r²SCAN predicts that lead replacing copper in Cu2GaAlTe4 [I-42m] (1 in 8) has a lattice constant a of 6.164 Å, a lattice constant c of 12.15 Å, a mean distance from the doped site to its 4 nearest neighbours of 3.032 Å and a change in volume per atom of 5.281 %.
r²SCAN predicts that a neutral yttrium vacancy in YPt5As [P4/mmm] (28-atom cell) has a density of states within about 0.4 eV of the Fermi level of 0.342 states/eV per atom.
r²SCAN gives mercury replacing zinc in Ti2ZnN MAX phase (25% Hg) a lattice constant a of 3.026 Å, a lattice constant c of 13.42 Å, a mean distance from the doped site to its 12 nearest neighbours of 2.987 Å and a change in volume per atom of 2.219 %.
LDA gives the (311) surface of Cr [Im-3m] (8.9 Å film) a calculated band gap of 0.00 eV. In the lab, bulk Cr (Im-3m) shows a band gap of 0 eV (a metal, no gap).